Calculated properties

Compound; Space group; System; Functional; Bulk modulus [GPa]; expt.
BaTbCuS₃; Cmcm; -; r2SCAN+rVV10; 62; -
CeRh₃B₂; P6/mmm; -; DFT (r2SCAN); 220; -
perovskite europium titanate; Pm3̄m; -; DFT (r2SCAN); 196; bulk modulus = 180.9 GPa (cubic perovskite, powder, 300 K, high-pressure x-ray diffraction)
Zr₂HgGe₂Te₂; I4/mmm; -; DFT (r2SCAN); 34; -
ErPt₂Si₂; P4/nmm; -; DFT-PBE; 157; -
hR24-tungsten triboride; R3̄m; -; DFT (r2SCAN); 300; -
TiFeCoGe; P4/nmm; non-spin-polarized; DFT (r2SCAN); 225; -
Ba₃MoB₂O₉; P1; -; DFT (r2SCAN); 44; -